## monoclinic HgAlGaS4 [P2], superlattice, 2/2 stacking
MACE-MPA-0 (machine-learned potential) results
ΔH_f: -0.69 eV per atom

## ZrTiSiGe [Pm], 1 + 1 superlattice
AM05 results
remark: doubtful: it includes the strain energy of another functional's geometry
ΔH_f: -0.85 eV per atom

## MoTe2, sheet, two layers, turned 180°, Te over Mo
DFT (r2SCAN) results
electron affinity: 3.89 eV

## PbGeSn2S2Se2 [P4/mmm], 1 + 1 superlattice
DFT-PBE results
cell volume per atom: 25.9 Å³/atom

## TaSSe, isolated sheet, parallel bilayer, Se-on-Ta stacking
rev-vdW-DF2 results
N(E) within ~0.2 eV of E_F: 0.783 states/eV per atom
interlayer binding energy E_b of the two sheets: 0.413 J/m²

## monoclinic ordered Hf0.25Zr0.25Ti0.5N [Cm], superlattice, 1/1 stacking
MACE-MPA-0 (machine-learned potential) results
ΔH_f: -1.74 eV per atom

## orthorhombic ordered PdGe0.5Si0.5 [Pmc21]
DFT (LDA) results
N(E) within ~0.4 eV of E_F: 0.282 states/eV per atom

## bismuth triselenide, isolated sheet
DFT (LDA) results
calculated band-gap energy: 0.82 eV

## A15 niobium-germanium [Pm-3n]
DFT-PBEsol results
calculated band-gap energy: 0.00 eV
experiment: band gap = 0 eV (a metal, no gap)

## PtSSe, sheet, two layers, turned 180°, Se over S
r2SCAN+rVV10 results
remark: doubtful
ionization potential: 6.61 eV

## trigonal EuSrAu2As2 [P-3m1]
rSCAN results
total magnetic moment per atom: 1.16 Bohr magnetons per atom

## tetragonal ordered Ba0.5Sr0.5ZrO3 [P4/mmm]
DFT-PBE results
cell volume per atom: 14.9 Å³/atom

## monoclinic Cu4CoNiSn2 [C2/m], superlattice, 2/2 stacking
DFT (LDA) results
ΔH_f: 0.04 eV per atom

## tetragonal lead dibromide [P42/mnm]
DFT-PBEsol results
cell volume per atom: 37.2 Å³/atom
experiment: PbBr2 (Pnma): volume = 30.32 Å³/atom (diffraction)

## SnSiO4 [F-43m]
DFT (r2SCAN) results
remark: doubtful: it includes the strain energy of another functional's geometry
ΔH_f: -2.11 eV per atom

## hexagonal LiScSeS [P-6m2], superlattice, 3/3 stacking
DFT-PBE results
remark: doubtful: differences from other cells or methods may come from unequal k-meshes, smearings or other settings
electron effective mass m*: 1.07 m₀

## trigonal ordered Mg0.5Zn0.5O [P3m1]
hybrid DFT (HSE06) results
calculated band-gap energy: 3.50 eV
experiment: Mg0.5Zn0.5O (alloy): band gap = 4.5 eV (film)

## monoclinic Fe2CuPtNi4 [P2/m], superlattice, 1/1 stacking
DFT-PBE results
ΔH_f: -0.02 eV per atom

## tetragonal Ag2Li4BiSb [P4/mmm], superlattice, 1/1 stacking
PET-MAD-S 1.6 (machine-learned potential) results
modulus of rigidity (Hill average): 17.06 GPa
modulus of elasticity (Hill average): 44.53 GPa
Poisson's ratio from the Hill-averaged bulk and shear moduli: 0.305
isotropic aggregate V_P: 3.062 km s⁻¹
transverse acoustic velocity v_T in polycrystalline form: 1.622 km s⁻¹
θ_D from the mean sound velocity: 204.5 K

## monoclinic AlGaNP [Pc], superlattice, 2/2 stacking
PET-MAD-S 1.6 (machine-learned potential) results
modulus of rigidity (Hill average): 64.25 GPa
modulus of elasticity (Hill average): 162.4 GPa
Poisson's ratio from the Hill-averaged bulk and shear moduli: 0.264
empirical Vickers hardness estimate: 9.702 GPa
isotropic aggregate V_P: 7.202 km s⁻¹
transverse acoustic velocity v_T in polycrystalline form: 4.079 km s⁻¹

## orthorhombic YHfC4 [Pmmm]
DFT-PBE results
cell volume per atom: 10.3 Å³/atom

## trigonal Be2YNbSiGe [P-3m1], superlattice, 2/2 stacking
PET-OMAD-S (machine-learned potential) results
elastic stiffness c44: 118.1 GPa

## SnSSe, isolated sheet, 2L, θ = 180°, Se atop Se
DFT (LDA) results
calculated band-gap energy: 0.72 eV

## CdSiSeTe2, isolated sheet, two monolayers stacked with a 180° twist, tellurium above selenium
DFT (LDA) results
remark: doubtful
N(E) within ~0.2 eV of E_F: 0.390 states/eV per atom